Within r2SCAN meta-GGA, L12 TaIr3 (Pm-3m) (at 4 GPa) is found to have a volume of 14.6 Å³ per atom. Experiment gives TaIr3 (Pm-3m) at ambient pressure a volume of 14.70 Å³/atom (diffraction).

FeCoS2 (P-4m2) was studied in r²SCAN+D3(BJ), where its density of states within about 0.4 eV of the Fermi level equals 0.485 states/eV per atom, its highest zone-centre vibration of the computed cell equals 426.6 cm⁻¹ and its energy of mixing from FeS and CoS in the P4/nmm structure equals -33.70 meV/atom.

Within WC, Li5GaO4 (P2/m, no. 10) (constrained to the Li5InO4 lattice) is found to have a theoretical smallest direct gap of 2.806 eV.

SrLu2S4 (Fd-3m, no. 227) was studied in r2SCAN meta-GGA, where its density equals 4.940 g/cm³, its mean distance to the nearest neighbour equals 2.720 Å, its lattice constant a equals 11.50 Å and its mean distance from the S site to its 4 nearest neighbours equals 2.731 Å. In experiments on SrLu2S4 (CaFe2O4 type, Pnma), the density is 5.84 g/cm³ (X-ray density).

Within MACE-MPA-0 (machine-learned potential), LaZnSi (P63/mmc, no. 194) is found to have a shear modulus (Hill average) of 49.82 GPa, a Young's modulus (Hill average) of 120.2 GPa, an elastic constant C11 of 148.5 GPa, an elastic constant C12 of 34.09 GPa, an elastic constant C13 of 37.86 GPa and an elastic constant C33 of 103.8 GPa.

Within DFT (PBEsol), K2HfNbO6 (Fm-3m, no. 225) is found to have a Poisson's ratio (Hill average) of 0.259, a longitudinal speed of sound in a polycrystal of 7.351 km/s, a transverse speed of sound in a polycrystal of 4.191 km/s and an elastic Debye temperature of 584.7 K.

Within HSE06 hybrid DFT, Mg3Zn2Te5 (I-4m2, no. 119) (+2.25% uniaxial deformation along [001], cell otherwise fixed) is found to have a theoretical band gap of 2.53 eV.

MgZn2Se3 (Cmc21, no. 36) was studied in B3LYP, where its theoretical band gap equals 3.22 eV.

Rb4TeSe (P4/mmm, no. 123) was studied in DFT (PBEsol), where its volume equals 45.9 Å³ per atom.

Ag2CdGeSe4 (I-4, no. 82) was studied in vdW-DF3-opt1, where its energy of formation equals -0.26 eV per atom.

Within r2SCAN meta-GGA, Mg2PtSi (P63/mmc, no. 194) is found to have a resistivity at 300 K of 12.5 μΩ cm.

VAu4 (C2/m, no. 12) was studied in optB88-vdW, where its theoretical band gap equals 0.00 eV.